MACE-MPA-0 (machine-learned potential) gives L12 Fe<sub>3</sub>Ge an atomic volume of 12.2 Å³ per atom. Experiment gives Fe3Ge (P63/mmc) a volume of 12.21 Å³/atom (diffraction).